Simulation summary

ZnSiO3 (P-1) by GGA-PBEsol → elastic Debye temperature θ_D 393.2 K
HgCd2ZnS4 (P-42m) by HSE06 → ω_max(Γ) of the simulation cell 296.8 cm-1, formation energy referenced to the P-43m phases of Cd3HgS4 and Zn3HgS4 5.116 meV/atom
MnCrNb2 (Fm-3m), at the lattice parameters of Nb2CrRu by GGA-PBEsol → net magnetization 0.0 Bohr magnetons per atom
Bi4SnS7 (P-3m1) by vdW-DF2 (remark: without LO-TO splitting) → top zone-centre optical mode 236 cm-1
CuAl2-type NiZr2 by r²SCAN → unit cell dimension a 6.469 Å, lattice parameter c 5.248 Å, ρ 7.293 g/cm³, mean nearest-neighbor separation 2.709 Å, mean nearest-neighbour (NN) distance of nickel for a coordination number of 10 2.726 Å; vs expt.: a = 6.483, c = 5.267 Å (CuAl2 (C16) type, 298 K), density 7.234 g/cm³ (single crystal, 293 K)
AuAgCo4Hf2 (I4/mmm) by PET-OMat-S (machine-learned potential) → bulk elastic modulus 166 GPa
Mo2SSe2Te (Pm), biaxial ε_∥ = +2%, (001) plane by r2SCAN+D3(BJ) → elastic strain energy 10.80 meV/atom, mean in-plane normal stress in the tension-positive convention 3.988 GPa
Ti2TaAl9 (Fmmm) by r2SCAN+D3(BJ) → heat of formation -0.4 eV per atom
WOF3 (Cmcm), biaxial ε_∥ = +1.6%, (100) plane by optB88-vdW → V/N 13 Å³ per atom
LaAgTe (P4/nmm) by HSE06 → lowest zone-center optical phonon frequency (negative if imaginary) 39.26 cm-1
AlLuIn2Se2S4 (P1) by MACE-MPA-0+D3(BJ) (machine-learned potential) → polycrystalline shear wave velocity 2.261 km s⁻¹, elastic Debye temperature θ_D 270.1 K
Sn3Pb2Si3 (Amm2) by HISS → lowest zone-center optical phonon frequency (negative if imaginary) 28.77 cm-1
Cu2CdSiSe2Te2 (C2) by GGA-PBEsol → bulk elastic modulus 62 GPa
YLaO2 (R-3m), under an applied pressure of 3 GPa by HSE06 → V/N 20 Å³ per atom
Pt3WMg2 (P4/mmm) by GGA-PBEsol → V/N 15 Å³ per atom
LuCuSi (P63mc) by HSE06 → calculated band gap 0.0 eV
Rb4SeTe (R-3m), biaxial ε_∥ = -1.2%, (11-20) plane by r²SCAN → elastic strain energy 0.949 meV/atom, mean in-plane normal stress in the tension-positive convention -0.267 GPa
CdS (P63mc) by MACE-MPA-0 (machine-learned potential) (remark: without LO-TO splitting) → top zone-centre optical mode 275 cm-1; vs expt.: CdS (F-43m): highest zone-centre phonon 246 cm⁻¹ (film, 4.1 nm, 100 K, in situ resonant Raman)
CaCd2ZnSe4 (R3m), at 4 GPa by rev-vdW-DF2 → calculated band gap 0.8 eV
Hf3TiS5Se3 (P3m1) by HSE06 → m_e* 0.95 mₑ
SrNiAuCd (R3m) by SCAN → density of electronic states g(E) within roughly 0.2 eV on either side of the Fermi level 0.455 states/eV per atom, average v_F 5.482 10⁵ m/s
GaZnScHf (F-43m) by MS-B86bl → density of electronic states g(E) within roughly 0.2 eV on either side of the Fermi level 0.467 states/eV per atom, average v_F 3.433 10⁵ m/s
CdCa2IBr5 (Cm), +2.4% [010] uniaxial strain by r2SCANh+SOC → calculated E_g^dir 3.831 eV
Ti2Ta2CN3 (Pm), at the lattice parameters of Ta2W2CN3 by r²SCAN → density of electronic states g(E) within roughly 0.2 eV on either side of the Fermi level 0.319 states/eV per atom, spin polarization near the Fermi level 12.30 %, largest local spin magnetic moment μ_spin 0.587 μ_B